Simulation summary

Compound  Symmetry  System  measured  Method  Remark  Highest-frequency Γ mode without LO–TO splitting [cm⁻¹]
YCu2Ga2  I4/mmm  -  -  r2SCAN  without LO-TO splitting  242
InBa2  I4/mcm, No. 140  -  -  HSE06  without LO-TO splitting  86
CO2 (carbon dioxide)  R-3c, No. 167  under an applied pressure of 2 GPa  CO2 (alpha-CO2 (cubic), Pa-3): highest zone-centre phonon 2344 cm⁻¹ (film, 65 K, infrared transmission spectroscopy)  HSE06+D3(BJ)  without LO-TO splitting  2458
Ni2ZrMg  Fm-3m, No. 225  sheared by +2.25% between the [001] and [110] axes  -  r2SCAN  without LO-TO splitting  307
MgPtV6  Pm-3, No. 200  -  -  PBEsol  without LO-TO splitting  380
MnScAgCl6  P312, No. 149  constrained to the KScMnCl6 lattice  -  PBEsol  without LO-TO splitting  279
α′-InAg3  Pm-3m, No. 221  -  -  PET-OMAD-S (machine-learned potential)  without LO-TO splitting  157
InNaCs2H6  Fm-3m, No. 225  -  -  PBEsol  without LO-TO splitting  1327
WAs2  C2/m  +2% uniaxial strain along [010]  -  PET-OMat-S (machine-learned potential)  without LO-TO splitting  288
Al2Ga2Sr2TeS7  Cm, No. 8  uniaxial [100] strain of -2.4%  -  PBEsol  without LO-TO splitting  460
Ga3PAs2  I-4m2, No. 119  (001)-plane biaxial strain: -1.2%  -  PBEsol  without LO-TO splitting  354
Ge2MnSe4  R-3m, No. 166  under an applied pressure of 1 GPa  -  r²SCAN+rVV10  without LO-TO splitting  262
HfMoGa  I4mm  -  -  PBEsol  without LO-TO splitting  205
α-Sn  Fd-3m  -  Sn (diamond cubic (alpha-Sn), Fd-3m): highest zone-centre phonon 198 cm⁻¹ (film, 300 K, Raman spectroscopy)  HISS  without LO-TO splitting  203
Ni3Cd2Si  R-3m, No. 166  -  -  PET-OMat-S (machine-learned potential)  without LO-TO splitting  373
RuTi5  P4/mmm, No. 123  -  -  PBEsol  without LO-TO splitting  310
AlFe2Mn  Fm-3m, No. 225  -  -  HSE06  not the ground state; doubtful; without LO-TO splitting  276
NbFr2SeCl5  I4mm, No. 107  -  -  PBEsol  without LO-TO splitting  334
MoWV2Ta2  P4mm, No. 99  -  -  PBEsol  without LO-TO splitting  288
I8BrCl3  P1, No. 1  (100)-plane biaxial strain: -2.25%  -  HSE06+D3(BJ)  without LO-TO splitting  340
Sn2InCuBa  Imm2, No. 44  -  -  PBEsol  without LO-TO splitting  178
Ga3B2As4Sb  R3m, No. 160  -  -  PET-OMat-S+D3(BJ) (machine-learned potential)  without LO-TO splitting  625
PbSn2Si  I-42d, No. 122  uniaxially strained by +2% along [110], zero transverse strain  -  r2SCAN  without LO-TO splitting  314
AlYLaCd  F-43m, No. 216  -  -  HSE06  without LO-TO splitting  201
Nb3Ru  Fm-3m  -  -  LDA  doubtful: differences from other cells or methods may come from unequal k-meshes, smearings or other settings; without LO-TO splitting  239
hexagonal-diamond germanium  -  sheared by +3% between the [0001] and [11-20] axes  unstrained Ge (4-layer polytype, P63/mmc): highest zone-centre phonon 299 cm⁻¹ (powder, Raman)  MACE-MPA-0+D3(BJ) (machine-learned potential)  without LO-TO splitting  285
AgF2H  P63/mmc, No. 194  sheared by +4.5% between the [1-100] and [0001] axes  -  PBEsol  without LO-TO splitting  2128
Au2N2C2SO  Pm, No. 6  (001)-plane biaxial strain: +3%  -  rVV10  without LO-TO splitting  2156
ordered K0.75Rb0.25I  Cmmm, No. 65  -  -  r2SCAN  without LO-TO splitting  122
BiIn2Se  R-3m, No. 166  constrained to the In2BiTe lattice  -  r2SCAN  without LO-TO splitting  100
Pt2Sn2S7Te  Cm, No. 8  -  -  PBEsol  without LO-TO splitting  333
B5N4Sb  Imm2, No. 44  -  -  PET-OMat-S (machine-learned potential)  without LO-TO splitting  1039